Crystal & Space group & System & Functional & Remark & Result & experiment \\
\hline
Ag2CO3 & P21/m & indium replacing silver, on 1 of 12 sublattice sites & r²SCAN & - & theoretical widest gap near the Fermi level 1.153 eV; theoretical gap between filled and empty levels 1.153 eV & Ag2CO3 (P21/m): optical gap 2.36 eV (from a Tauc plot for an indirect gap, at an unstated temperature, by diffuse reflectance, on a powder) \\
TaLaO4 & Cmc21 & yttrium replacing tantalum, on 1 of 4 sublattice sites & HSE & - & theoretical widest gap near the Fermi level 5.091 eV; theoretical gap between filled and empty levels 5.091 eV & - \\
NaHCN2 & Pbcm & neutral interstitial oxygen atom, 40 atoms/cell & r2SCAN+rVV10 & - & theoretical widest gap near the Fermi level 3.473 eV; theoretical gap between filled and empty levels 3.473 eV & - \\
Cu2MgSiS4 & Pmn21 & sodium replacing magnesium, on 1 of 4 sublattice sites & HSE & doubtful: a hybrid seldom loses a moment, so this one has probably kept a false state from its start & theoretical widest gap near the Fermi level 3.129 eV; theoretical gap between filled and empty levels 0.000 eV; net spin moment of the cell 0.000 μB; largest spin moment on one atom 0.000 μB & undoped Cu2MgSiS4 (Pmn21): band gap 3.2 eV (powder, UV/Vis/NIR diffuse reflectance) \\